SnCuGe (F-43m, No. 216) by PET-OMat-S (machine-learned potential) -> G_VRH 15.72 GPa, aggregate Young's modulus Y (VRH) 44.07 GPa, elastic stiffness c11 112.0 GPa, elastic stiffness c12 56.40 GPa, elastic stiffness c44 10.53 GPa, ν (Hill average) 0.402
ordered Cd0.5Hg0.25Zn0.25Se (I-4, No. 82) by Stillinger-Weber (force field) -> G_VRH 27.51 GPa, aggregate Young's modulus Y (VRH) 71.01 GPa, maximum phonon frequency at Γ (simulation cell) 298.6 cm-1, formation energy referenced to the I-42m phases of Hg3ZnSe4 and Cd3ZnSe4 0.532 meV per atom, ν (Hill average) 0.291, longitudinal sound speed in the polycrystalline material 3.840 km/s
ordered Hf0.5Zr0.5RuBi (P-4m2, No. 115) by PET-OMAD-S (machine-learned potential) -> G_VRH 28.49 GPa, aggregate Young's modulus Y (VRH) 79.63 GPa, elastic stiffness c11 165.5 GPa, elastic stiffness c12 122.3 GPa, elastic stiffness c13 99.49 GPa, elastic stiffness c33 191.2 GPa
ScZrV2As2 (I4mm, No. 107) by PET-OMAD-S (machine-learned potential) -> G_VRH 62.97 GPa, aggregate Young's modulus Y (VRH) 164.4 GPa, elastic stiffness c11 183.7 GPa, elastic stiffness c12 151.1 GPa, elastic stiffness c13 85.06 GPa, elastic stiffness c33 256.9 GPa
TiHf2B6 (P6/mmm, No. 191) by PET-OMAD-S (machine-learned potential) -> G_VRH 218.1 GPa, aggregate Young's modulus Y (VRH) 497.7 GPa, elastic stiffness c11 572.1 GPa, elastic stiffness c12 50.09 GPa, elastic stiffness c13 122.4 GPa, elastic stiffness c33 366.9 GPa
Sr2MnHgO2Se2 (Cm) by PET-OMat-S (machine-learned potential) -> G_VRH 20.57 GPa, aggregate Young's modulus Y (VRH) 54.32 GPa, maximum phonon frequency at Γ (simulation cell) 539.3 cm-1, ν (Hill average) 0.321, longitudinal sound speed in the polycrystalline material 3.762 km/s, polycrystalline shear wave velocity 1.933 km/s
BaIr2Cu (R3m, No. 160) by MACE-MPA-0 (machine-learned potential) -> G_VRH 30.58 GPa, aggregate Young's modulus Y (VRH) 81.87 GPa, elastic stiffness c11 220.8 GPa, elastic stiffness c12 93.30 GPa, elastic stiffness c13 23.21 GPa, elastic stiffness c33 111.9 GPa
MgSr2Al7 (P-4m2, No. 115) by DFT (PBEsol) -> G_VRH 38.66 GPa, aggregate Young's modulus Y (VRH) 93.77 GPa, elastic stiffness c11 95.28 GPa, elastic stiffness c12 29.60 GPa, elastic stiffness c13 30.14 GPa, elastic stiffness c33 122.2 GPa
HgSnSe (P3m1, No. 156) by DFT (PBEsol) -> G_VRH 12.58 GPa, aggregate Young's modulus Y (VRH) 32.93 GPa, elastic stiffness c11 47.45 GPa, elastic stiffness c12 9.28 GPa, elastic stiffness c13 26.84 GPa, elastic stiffness c33 41.83 GPa
Na2CaSnCl6 (R3, No. 146) by PET-OMAD-S (machine-learned potential) -> G_VRH 8.77 GPa, aggregate Young's modulus Y (VRH) 23.57 GPa, elastic stiffness c11 36.93 GPa, elastic stiffness c12 20.64 GPa, elastic stiffness c13 20.25 GPa, elastic stiffness c33 31.04 GPa
ordered Ta0.5Nb0.5Co2Al3 (I4/mmm, No. 139) by PET-OMat-S (machine-learned potential) -> G_VRH 95.71 GPa, aggregate Young's modulus Y (VRH) 240.3 GPa, elastic stiffness c11 281.2 GPa, elastic stiffness c12 92.46 GPa, elastic stiffness c13 123.9 GPa, elastic stiffness c33 232.9 GPa
Ag2CdSiSTe3 (Cm, No. 8) by PET-OMAD-S (machine-learned potential) -> G_VRH 14.56 GPa, aggregate Young's modulus Y (VRH) 39.49 GPa, ν (Hill average) 0.357, longitudinal sound speed in the polycrystalline material 3.385 km/s, polycrystalline shear wave velocity 1.598 km/s, Debye temperature (elastic) 176.1 K
BaBS3 (P1, No. 1) by SevenNet-0 (machine-learned potential) -> G_VRH 7.61 GPa, aggregate Young's modulus Y (VRH) 20.28 GPa, ν (Hill average) 0.333, longitudinal sound speed in the polycrystalline material 3.142 km/s, polycrystalline shear wave velocity 1.574 km/s, Debye temperature (elastic) 176.5 K
HfRhPdCu (Pmmm, No. 47) by PET-OMat-S (machine-learned potential) -> G_VRH 83.45 GPa, aggregate Young's modulus Y (VRH) 216.5 GPa, ν (Hill average) 0.297, longitudinal sound speed in the polycrystalline material 4.833 km/s, polycrystalline shear wave velocity 2.596 km/s, Debye temperature (elastic) 348.9 K
YTaO4 (I41/amd, No. 141) by PET-OMAD-S (machine-learned potential) -> G_VRH 41.59 GPa, aggregate Young's modulus Y (VRH) 113.1 GPa, elastic stiffness c11 243.3 GPa, elastic stiffness c12 64.76 GPa, elastic stiffness c13 85.54 GPa, elastic stiffness c33 252.3 GPa [lab value: YTaO4 (P2/c): Young's modulus = 182 GPa (film, nanoindentation)]
CdAlBiTe (R3m, No. 160) by DFT (PBEsol) -> G_VRH 18.32 GPa, aggregate Young's modulus Y (VRH) 47.98 GPa, elastic stiffness c11 69.21 GPa, elastic stiffness c12 29.56 GPa, elastic stiffness c13 25.49 GPa, elastic stiffness c33 78.44 GPa
YAuTe2 (R-3m, No. 166) by PET-OMAD-S (machine-learned potential) -> G_VRH 5.95 GPa, aggregate Young's modulus Y (VRH) 16.95 GPa, ν (Hill average) 0.424
ordered Mg0.5Zn0.5Cu2 (F-43m, No. 216) by PET-OMat-S (machine-learned potential) -> G_VRH 36.07 GPa, aggregate Young's modulus Y (VRH) 96.59 GPa, elastic stiffness c11 135.7 GPa, elastic stiffness c12 82.15 GPa, elastic stiffness c44 44.05 GPa, ν (Hill average) 0.339
NaInTe2 (P-4m2) by DFT (PBEsol) -> G_VRH 3.27 GPa, aggregate Young's modulus Y (VRH) 9.39 GPa, ν (Hill average) 0.437
CaCdHf2O6 (Imm2, No. 44) by MACE-MPA-0 (machine-learned potential) -> G_VRH 84.05 GPa, aggregate Young's modulus Y (VRH) 216.3 GPa, ν (Hill average) 0.287, longitudinal sound speed in the polycrystalline material 6.032 km/s, polycrystalline shear wave velocity 3.300 km/s, Debye temperature (elastic) 465.6 K
Zr3Rh2PdAl3 (P-62m, No. 189) by SevenNet-l3i5 (machine-learned potential) -> G_VRH 23.37 GPa, aggregate Young's modulus Y (VRH) 66.33 GPa, elastic stiffness c11 191.6 GPa, elastic stiffness c12 145.0 GPa, elastic stiffness c13 125.9 GPa, elastic stiffness c33 129.3 GPa
CuPd3Ni4 (R-3m, No. 166) by EAM (force field) -> G_VRH 47.79 GPa, aggregate Young's modulus Y (VRH) 128.8 GPa, elastic stiffness c11 218.1 GPa, elastic stiffness c12 106.0 GPa, elastic stiffness c13 92.49 GPa, elastic stiffness c33 245.2 GPa
GeAlSbSe (P3m1, No. 156) by BEEF-vdW -> G_VRH 10.87 GPa, aggregate Young's modulus Y (VRH) 27.09 GPa, elastic stiffness c11 76.30 GPa, elastic stiffness c12 16.51 GPa, elastic stiffness c13 4.34 GPa
CoNi3Te8 (R-3, No. 148) by PET-OMat-S (machine-learned potential) -> G_VRH 35.97 GPa, aggregate Young's modulus Y (VRH) 94.25 GPa, maximum phonon frequency at Γ (simulation cell) 195.4 cm-1, formation energy referenced to the Pa-3 phases of NiTe2 and CoTe2 1.195 meV per atom, ν (Hill average) 0.310, longitudinal sound speed in the polycrystalline material 4.031 km/s